First-principles data

CdSnSbP (Cc, no. 9) / HSE06 / κ_lat (a axis, 300 K, HSE06 BTE): 7.06 W/mK / κ_lat along the b axis at 300 K from the phonon Boltzmann equation in HSE06: 6.53 W/mK / HSE06 κph(300 K) along the crystallographic c axis from the Peierls–Boltzmann equation: 7.00 W/mK / phonon mean-free-path at a normalised accumulated thermal conductivity of 0.5 at 300 K (Peierls–Boltzmann equation, HSE06): 215.7 nm / average isotopically pure lattice thermal conductivity at 300 K (BTE, HSE06): 7.14 W/mK / Γ_4ph/Γ_total of heat-carrying modes (300 K, BTE, HSE06): 13.1 %
γ-Bi2MoO6 / r2SCANh / computed bandgap energy: 3.17 eV [observed: band gap = 2.73 eV (orthorhombic gamma phase (Aurivillius), powder, UV-Vis diffuse reflectance)]
Rb2RuO4 (Pnma), (102) surface / r2SCAN / surface energy per unit area: 0.26 J/m²
Zr3SiO8 (I-42m) / HSE06 / net magnetization: 0.00 μ_B/atom
(014)-oriented Ti4Ge3Si surface (P21/m, no. 11) / r2SCAN / work function: 4.37 eV
ZnGeAsP (Cc, no. 9), temperature: 300, grain: 20 / Boltzmann equation in r2SCAN / directionally averaged lattice thermal conductivity κL at 300 K from the r2SCAN phonon BTE: 21.92 W/mK / worst-direction phonon thermal conductivity kph at 300 K (Boltzmann transport, r2SCAN): 20.46 W/mK / ratio of largest to smallest principal lattice thermal conductivity at 300 K from the phonon Boltzmann equation at the r²SCAN level: 1.17 / mean relative phonon linewidth at 300 K (BTE, r2SCAN): 0.71 % / coherence fraction κC/(κP + κC) at 300 K from r2SCAN BTE calculations: 0.36 % / mean phonon thermal conductivity κph at 300 K and 20 nm grain size calculated with the r2SCAN functional: 3.73 W/mK
La3Ge2Cl (C2/m) / HSE06 / computed bandgap energy: 0.00 eV
Y2BeO4 (Pnma, no. 62) / HSE06 / computed bandgap energy: 5.77 eV
BaMgCl4 (I41/a, no. 88) / r2SCAN+rVV10 / K0: 33 GPa
(010)-oriented Rb2PtAs2 surface (Cmcm, no. 63) / r2SCAN+rVV10 / ionization potential (IP): 1.44 eV
GeSi7O16 (P3121) / HSE06 with spin-orbit coupling / computed bandgap energy: 7.30 eV
(13-1)-oriented gamma-Zn3(PO4)2 surface (P21/c, no. 14) / r2SCAN / surface energy per unit area: 0.72 J/m²
La4Zn3O9 (Pnma, no. 62) / r2SCAN0 / formation energy: -2.93 eV atom⁻¹
Ca4Bi3 (I-43d) / r2SCAN / shear elastic modulus: 18 GPa / Young's modulus: 46 GPa
Ba2S3 (I41md) / r2SCAN / κ_lat along the a axis at 300 K from the phonon Boltzmann equation in r2SCAN: 0.74 W/mK / r2SCAN lattice thermal conductivity κL in the b direction at 300 K from the phonon Boltzmann equation: 0.74 W/mK / lattice thermal conductivity along the c axis at 300 K (BTE, r2SCAN): 0.45 W/mK / phonon mean free path at 50% cumulative lattice thermal conductivity at 300 K (BTE, r2SCAN): 3.6 nm / isotropic average of the lattice thermal conductivity tensor at 300 K without isotopic disorder (phonon Boltzmann equation, r2SCAN meta-GGA): 0.64 W/mK / r2SCAN BTE 4ph share of heat-carrying phonon scattering at T = 300 K: 27.7 %
zincblende InAs / HSEsol / net magnetization: 0.00 μ_B/atom
LiAu4In (C2/m) / r2SCAN, with independent particles / optical constant k of the film at 193 nm: 1.45 / 193 nm refractive index (RI) of the film: 1.31 / film thickness required to reach an optical density of 3 at 193 nm: 76 nm
CuCd2GaTe4 (I-42m, no. 121) / Boltzmann equation in r2SCAN+rVV10 / coherence fraction κC/(κP + κC) at 300 K from r2SCAN BTE calculations: 2.36 % / ratio of largest to smallest principal lattice thermal conductivity at 300 K from the phonon Boltzmann equation at the r²SCAN level: 1.19 / worst-direction phonon thermal conductivity kph at 300 K (Boltzmann transport, r2SCAN): 3.80 W/mK / mean relative phonon linewidth at 300 K (BTE, r2SCAN): 1.83 % / average κ_lat (r2SCAN+vdW, 300 K): 4.3 W/mK
HgCd2S3 (Cmc21), temperature: 300, bands: hse06, carriers: holes, doping: 19 / AMSET without the carriers' screening of phonons (r2SCAN's bands fitted to HSE06's, with spin-orbit coupling) / p-type Seebeck coefficient S (10¹⁹ cm⁻³, 300 K, AMSET): 350 μV/K / AMSET power factor S²σ at optimal hole doping at 300 K: 5.9 μW/(cm K²) / p-type PF_max (AMSET, best axis, 300 K): 6.4 μW/(cm K²) / ratio of the maximum p-type power factor along the best axis to the worst-axis power factor at the same carrier concentration (AMSET, 300 K): 1.1 / p-type zT_max at 300 K for an assumed κ_lat: 0.13
ScInTe3 (C2/m, no. 12) / r2SCAN / net magnetization: 0.00 μ_B/atom
Cu2VO3(AsO4) (Cc, no. 9), temperature: 300 / r2SCAN+U / 4-phonon to total scattering rate ratio τ_4ph⁻¹/τ_tot⁻¹ for heat-carrying modes (phonon BTE, r2SCAN+U, 300 K): 39.9 % / Λ50 (r2SCAN+U phonon BTE, 300 K): 1.2 nm
Y4HfN5 (I4, no. 79) / r2SCAN / net magnetization: 0.00 μ_B/atom
(01-12)-oriented Th2Zn2Te surface (R-3m, no. 166) / r2SCAN+rVV10 / work function: 4.12 eV
brannerite-type CuV2O6 (C2/m) / r2SCAN+U / computed minimum direct band gap: 2.01 eV